Calculated properties

Calculations on ZrTi(SO<sub>4</sub>)<sub>4</sub> (space group P-3) (no spin) with r²SCANh yield a calculated electronic band gap of 3.3 eV. Calculations on Si<sub>2</sub>Se (space group Cmcm) with TASK yield a calculated electronic band gap of 0.5 eV. With r2SCAN, we obtain for CaMgAu (space group Pnma) a calculated electronic band gap of 0.0 eV. With GW (G0W0@r²SCAN), we obtain for Rb<sub>2</sub>MgI<sub>4</sub> (space group I4/mmm) (start: r²SCAN) a calculated electronic band gap of 5.1 eV. Calculations on KGaTe2 (space group I-42d) with HSE06 yield a calculated electronic band gap of 2.1 eV. With HSE06, we obtain for NZP-type CsHf<sub>2</sub>(PO<sub>4</sub>)<sub>3</sub> a calculated electronic band gap of 7.1 eV. Calculations on tin selenohypodiphosphate (Sn<sub>2</sub>P<sub>2</sub>Se<sub>6</sub>) (space group Pc) with HSE06 yield a calculated electronic band gap of 2.0 eV. Experiment gives it a band gap of 2.0 eV (77 K). With HSE06, we obtain for In2SiTe4 (space group I-4) a calculated electronic band gap of 0.6 eV. Calculations on Pd<sub>5</sub>AlGe (space group P4/mmm) with r2SCAN yield a calculated electronic band gap of 0.0 eV. Calculations on ordered Mg<sub>0.75</sub>Zn<sub>0.25</sub>Se (space group P-43m) with G0W0 with spin-orbit coupling yield a calculated electronic band gap of 3.9 eV. With r²SCAN+U, we obtain for Y7Mn8VTe8O48 (space group P-1) a calculated electronic band gap of 1.3 eV. Calculations on MgGeTeO6 (space group P-31c) with HSE06 yield a calculated electronic band gap of 4.8 eV. With HSE06, we obtain for PbZr<sub>2</sub>TiO<sub>8</sub> (space group P2) a calculated electronic band gap of 3.5 eV. With HSE06, we obtain for Na2YSn(PO4)3 (space group Cc) a calculated electronic band gap of 4.6 eV. With TASK, we obtain for YAlTeO<sub>6</sub> (space group P312) a calculated electronic band gap of 5.1 eV. Calculations on SrGa<sub>2</sub>Br<sub>6</sub> (space group P4<sub>2</sub>/m) with HSE06 yield a calculated electronic band gap of 4.5 eV. With HSE06+D3, we obtain for Cu<sub>5</sub>Ge<sub>2</sub>Se<sub>7</sub> (space group C2) a calculated electronic band gap of 0.0 eV. With HSE06, we obtain for cadmium pyroborate (Cd<sub>2</sub>B<sub>2</sub>O<sub>5</sub>) (space group P-1) a calculated electronic band gap of 4.4 eV. With HSE06, we obtain for indium phosphate (InPO<sub>4</sub>) (space group Pnma) a calculated electronic band gap of 4.9 eV. Experiment gives InPO4 (Cmcm) a band gap of 3.8 eV. With r²SCANh, we obtain for Zn<sub>15</sub>SnGe<sub>16</sub>As<sub>8</sub>P<sub>24</sub> (space group P1) a calculated electronic band gap of 0.7 eV. Calculations on Pd8Pt7NbF48 (space group R-3) with r²SCAN0 yield a calculated electronic band gap of 0.0 eV. Calculations on rhombohedral antimony telluride (space group R-3m) (no spin) with r²SCAN+rVV10 yield a calculated electronic band gap of 0.3 eV. As measured, Sb2Te3 (tetradymite, R-3m) has a band gap of 0.3 eV (298 K). Calculations on Ta<sub>2</sub>Nb<sub>5</sub>W<sub>5</sub> (space group C2/m) with r2SCAN yield a calculated electronic band gap of 0.0 eV. Calculations on SmGeO (space group R-3m) with HSE06 (remark: 4f levels left out) yield a calculated electronic band gap of 1.3 eV. With r2SCAN, we obtain for MgAuZn<sub>2</sub> (space group Cmcm) a calculated electronic band gap of 0.0 eV. Calculations on Sr2ZnSi2O7 (space group P-421m) with HSE06 yield a calculated electronic band gap of 5.9 eV. With HSE06, we obtain for K<sub>2</sub>PbBi<sub>2</sub> (space group C2/m) (remark: without spin-orbit coupling) a calculated electronic band gap of 0.3 eV. With HSE06, we obtain for LaNbO4 (space group I41/a) a calculated electronic band gap of 5.9 eV. When LaNbO4 (monoclinic fergusonite, C2/c) is measured, the band gap is 4.35 eV (powder, UV-vis diffuse reflectance). With HSE06, we obtain for Bi2SeS2 (space group Pnma) a calculated electronic band gap of 1.9 eV. With HSE06, we obtain for PrPdSnH<sub>2</sub> (space group P6<sub>3</sub>/mmc) (remark: 4f levels left out) a calculated electronic band gap of 0.0 eV. With r2SCAN, we obtain for Ca<sub>4</sub>ZrTi<sub>3</sub>Ge<sub>4</sub>O<sub>20</sub> (space group P-1) a calculated electronic band gap of 3.4 eV. With HSEsol, we obtain for TaNbO4 (space group P21) a calculated electronic band gap of 1.0 eV.